We ran DFT (PBE) on ZrNbVB$_6$ in No. 183 and found that its volume is 9.1 A^3/atom.
When RbAlGe$_3$O$_8$ in No. 2 is calculated with r²SCAN+rVV10, the compression modulus is 112 GPa.
We ran r²SCAN+rVV10 on CsSrBr3 in I4/mcm and found that its formation energy is -2.28 eV per atom.
When BaEr2CoO5 in Immm is calculated with r²SCAN+U (remark: 4f levels left out), the theoretical electronic band gap is 2.42 eV.
When Sr2CrTaO6 in Fm-3m (double counting: following, kelvin: 600) is calculated with PBEsol+DMFT at 600 K, the magnetic-ion character at the poorer band edge in DMFT, set to 0 if gapless or if a wide band determines the gap is 66 % and the average long-lived magnetic moment of the Cr atoms from DMFT is 2.9 Bohr magnetons.
When SrI$_2$ in No. 62 is calculated with vdW-DF3-opt2, the volume is 41.6 A^3/atom. As measured, SrI2 (Pnma) has a volume of 42.38 Å³/atom (diffraction).
When C15 ZrMo$_2$ in No. 227 is calculated with DFT (PBE), the net magnetic moment μ is 0.00 μ_B/atom.
When TlPb$_2$ScS$_4$ in No. 166 is calculated with r²SCAN+rVV10, the theoretical E$_g$ (direct) is 1.04 eV.
We ran hybrid DFT (HSE06) on BeP2O6 in P6222 and found that its theoretical E$_g$ (direct) is 8.07 eV.
When Ba$_2$AuO$_3$Br in No. 63 is calculated with DFT (r2SCAN), the theoretical electronic band gap is 0.39 eV.
When Mg$_2$TeS in No. 122 is calculated with DFT (r2SCAN), the r2SCAN high-frequency relative permittivity is 4.52.
When RhVO4 in I41md is calculated with DD-r²SCANH with spin-orbit coupling, the theoretical electronic band gap is 0.81 eV.
We ran DFT (r2SCAN) on V6WOs in P4/mmm and found that its formation energy is -0.24 eV per atom.
When FeRh$_2$ in No. 139 is calculated with DFT (r2SCAN), the net magnetic moment μ is 1.84 μ_B/atom.
We ran DFT (r2SCAN) on Sc$_2$MgPt$_2$ in No. 127 and found that its crystal density is 8.80 g/cc, its decomposition energy (negative if stable) is 20 meV atom⁻¹, its cohesive energy per atom is 5.31 eV per atom and its density of states at the Fermi level is 0.79 per eV per atom.
When MnNiAs$_2$ in No. 164 is calculated with DFT (r2SCAN), the volume is 15.4 A^3/atom.
We ran hybrid DFT (HSE06) on CdV2O6 in Cmce and found that its theoretical electronic band gap is 4.18 eV.
We ran DFT (r2SCAN) on LiCaCrN$_3$ in No. 9 and found that its crystal density is 3.07 g/cc, its decomposition energy (negative if stable) is 92 meV atom⁻¹ and its cohesive energy per atom is 4.41 eV per atom.
We ran G0W0 from r²SCAN on Be$_2$B$_2$O$_5$ in No. 36 and found that its theoretical E$_g$,dir − E$_g$ (G0W0, no excitonic effects) is 0.22 eV.
When CaC$_3$Cl$_2$ in No. 164 is calculated with r²SCAN+rVV10, the compression modulus is 52 GPa.
We ran r²SCAN+rVV10 on CsMgFeSe$_3$ in No. 63 and found that its min(E$_{non}$-FM) − E$_{FM}$ is -220 meV per magnetic atom.
When MgGaOBr$_2$F in No. 2 is calculated with r²SCAN+rVV10, the formation energy is -2.00 eV per atom.
When GaCrReO6 in P42nm is calculated with r²SCAN+rVV10, the volume is 10.2 A^3/atom.
We ran DFT (r2SCAN) on LiYZnBi$_2$ in No. 194 and found that its formation energy is -0.53 eV per atom.